PBE predicts that L10 PdZn (P4/mmm, #123) ([100] axis strained uniaxially by -2%) has a mean density of states in a window of roughly ±0.2 eV centred on E_F of 0.219 states/eV per atom, a Fermi-surface average of v_F of 10.79 10⁵ m/s, a strain energy per atom of 2.839 meV atom⁻¹ and a stress along the uniaxial loading direction (positive for tension) of -2.980 GPa.
PBEsol+D3(BJ) gives In₃Cu₅O₄ (P2, #3) a theoretical E_g of 0.00 eV.
As measured, In (I4/mmm) has a volume of 25.49 Å³/atom (diffraction). WC gives In (I4/mmm) a volume per atom of 25.5 Å³ per atom.
When unstrained SiC (3-layer polytype, F-43m) is measured, the highest zone-centre phonon is 795 cm⁻¹ (Raman). PBEsol predicts that 4H-SiC (ε_biax = -4.5% in the (0001) plane, all other strains zero) (remark: without LO-TO splitting) has a maximum zone-center phonon frequency (no LO-TO splitting) of 978 1/cm.
r2SCAN predicts that Pb₂SnNb₃O₉ (P3̄m1, #164) ((0001) plane strained biaxially by +1.6%) has a theoretical E_g of 0.00 eV.
PBEsol gives Pb₂ZnI₆ (P3m1, #156) (remark: doubtful: it includes the strain energy of another functional's geometry) a formation energy of -0.74 eV per atom.
r2SCAN predicts that Mg₂Co₂Ir₂O₉ (P3̄c1, #165) has a theoretical E_g sampled on the k-grid (possibly larger than the full-zone gap, set to 0 when less than 0.1 eV) of 0.00 eV.
PET-OMAD-S (machine-learned potential) predicts that Hf₂Si₂PI (P4mm, #99) has a formation energy of -0.70 eV per atom.